Q: What does PET-OMat-S (machine-learned potential) give for Heusler Fe₂MnSi ((110) plane strained biaxially by +1.6%) (remark: without LO-TO splitting)?
A: The highest-frequency Γ mode without LO–TO splitting is 347 1/cm.

Task: estimate the MACE-MPA-0 (machine-learned potential) result for AgCoBa₂C (space group P4/mmm) (under an applied pressure of 3 GPa) (remark: without LO-TO splitting).
Answer: highest-frequency Γ mode without LO–TO splitting 688 1/cm

Q: What does PET-MAD-S 1.6 (machine-learned potential) give for KTaN2 (space group I-42d) (remark: without LO-TO splitting)?
A: The highest-frequency Γ mode without LO–TO splitting is 941 1/cm.

Q: What does GFN1-xTB (tight binding) give for Pb₅SnSe₆ (space group P3̄1m) (remark: without LO-TO splitting)?
A: The highest-frequency Γ mode without LO–TO splitting is 189 1/cm.

Task: estimate the HSE06 result for TaZrSi (space group I4/mmm) (strained +3% in shear between [001] and [100]) (remark: without LO-TO splitting).
Answer: highest-frequency Γ mode without LO–TO splitting 357 1/cm

Task: estimate the PBEsol result for In2GeTe (space group I-42d) (+1.6% biaxial strain in the (001) plane, other dimensions held) (remark: without LO-TO splitting).
Answer: highest-frequency Γ mode without LO–TO splitting 228 1/cm

Task: estimate the r²SCAN result for corundum V₂O₃ ((112̄0) plane strained biaxially by -2%) (remark: doubtful; without LO-TO splitting).
Answer: highest-frequency Γ mode without LO–TO splitting 589 1/cm

Q: What does PBEsol give for RuSrBa₂O₆ (space group I4/m) ((001) plane strained biaxially by -1.5%) (remark: not the ground state; without LO-TO splitting)?
A: The highest-frequency Γ mode without LO–TO splitting is 740 1/cm.

Task: estimate the r²SCAN result for YAsS₂ (space group Cm) (remark: without LO-TO splitting).
Answer: highest-frequency Γ mode without LO–TO splitting 368 1/cm

Q: What does r²SCAN give for PdCaCl₅ (space group C2/c) (remark: without LO-TO splitting)?
A: The highest-frequency Γ mode without LO–TO splitting is 364 1/cm.

Task: estimate the PBEsol result for V₂HfC (space group Cmmm) (remark: without LO-TO splitting).
Answer: highest-frequency Γ mode without LO–TO splitting 717 1/cm

Task: estimate the r²SCAN result for NbLaS₄ (space group P2/c) (remark: without LO-TO splitting).
Answer: highest-frequency Γ mode without LO–TO splitting 419 1/cm

Task: estimate the PET-OMat-S (machine-learned potential) result for Sn₂NiCo (space group P3̄m1) (remark: without LO-TO splitting).
Answer: highest-frequency Γ mode without LO–TO splitting 222 1/cm

Q: What does MACE-MPA-0 (machine-learned potential) give for ZnO (space group P6₃mc) (remark: without LO-TO splitting)?
A: The highest-frequency Γ mode without LO–TO splitting is 520 1/cm.

Task: estimate the r²SCAN result for Cd2Be2S3Se (space group Amm2) (at 7.5 GPa) (remark: without LO-TO splitting).
Answer: highest-frequency Γ mode without LO–TO splitting 587 1/cm

Experimentally, unstrained WSe2 (P63/mmc) has a highest zone-centre phonon of 310 cm⁻¹ (resonant Raman scattering).
Task: estimate the r²SCAN+D3(BJ) result for 2H-WSe₂ (strained +1.5% in shear between [112̄0] and [0001]) (remark: without LO-TO splitting).
Answer: highest-frequency Γ mode without LO–TO splitting 311 1/cm

Q: What does PBEsol give for NiCu3Al2 (space group Cmmm) (remark: without LO-TO splitting)?
A: The highest-frequency Γ mode without LO–TO splitting is 334 1/cm.

Task: estimate the HSE06 result for Ir₂RuNb (space group P4/mmm) (remark: without LO-TO splitting).
Answer: highest-frequency Γ mode without LO–TO splitting 201 1/cm

Q: What does r²SCAN give for TiRh5 (space group Cmmm) (at 10 GPa) (remark: without LO-TO splitting)?
A: The highest-frequency Γ mode without LO–TO splitting is 278 1/cm.

Task: estimate the SevenNet-l3i5 (machine-learned potential) result for Cs2Ga2As2O (space group C2/m) (remark: without LO-TO splitting).
Answer: highest-frequency Γ mode without LO–TO splitting 443 1/cm

Q: What does PBE0 give for SrRuZnH6 (space group R3m) (remark: without LO-TO splitting)?
A: The highest-frequency Γ mode without LO–TO splitting is 1942 1/cm.

Experiment gives unstrained PtCoO2 (delafossite, R-3m) a highest zone-centre phonon of 728 cm⁻¹ (A1g, highest of Raman-active modes only, Raman scattering).
Q: What does HSE06 give for PtCoO2 (space group R-3m) (+1.2% biaxial strain in the (0001) plane) (remark: without LO-TO splitting)?
A: The highest-frequency Γ mode without LO–TO splitting is 770 1/cm.

Q: What does PET-OMAD-S+D3(BJ) (machine-learned potential) give for In₂Ag₂Se₃Te (space group C2) (remark: without LO-TO splitting)?
A: The highest-frequency Γ mode without LO–TO splitting is 212 1/cm.

Q: What does HSE06 give for Pd₅Os (space group Cmmm) (remark: without LO-TO splitting)?
A: The highest-frequency Γ mode without LO–TO splitting is 230 1/cm.

Task: estimate the PBEsol result for Mg2PbGePAs3 (space group P1) (on the lattice of Mg2SnPbPAs3) (remark: without LO-TO splitting).
Answer: highest-frequency Γ mode without LO–TO splitting 324 1/cm

Q: What does PBEsol give for Al₂Au₂MgBa (space group P3̄m1) (remark: without LO-TO splitting)?
A: The highest-frequency Γ mode without LO–TO splitting is 296 1/cm.

Task: estimate the PBEsol result for RuSrO₄F (space group C2/m) (at the lattice parameters of CaRuO₄F) (remark: without LO-TO splitting).
Answer: highest-frequency Γ mode without LO–TO splitting 939 1/cm

Task: estimate the PET-MAD-S 1.6 (machine-learned potential) result for ScTlCl₂F₄ (space group C2/m) (remark: without LO-TO splitting).
Answer: highest-frequency Γ mode without LO–TO splitting 500 1/cm

Q: What does PET-MAD-S 1.6 (machine-learned potential) give for hexagonal WC (space group P6̄m2) ((112̄0) plane strained biaxially by +1.5%) (remark: without LO-TO splitting)?
A: The highest-frequency Γ mode without LO–TO splitting is 569 1/cm.

Q: What does HSE06 give for AlOsMn (space group P4/nmm) (ε = +2% along [100], all other strain components zero) (remark: without LO-TO splitting)?
A: The highest-frequency Γ mode without LO–TO splitting is 390 1/cm.

Task: estimate the PET-OMat-S (machine-learned potential) result for AuRuLa₄ (space group Cmmm) (remark: without LO-TO splitting).
Answer: highest-frequency Γ mode without LO–TO splitting 146 1/cm

Task: estimate the rVV10 result for Zr₄S₃SeTe₄ (space group P3m1) (remark: without LO-TO splitting).
Answer: highest-frequency Γ mode without LO–TO splitting 280 1/cm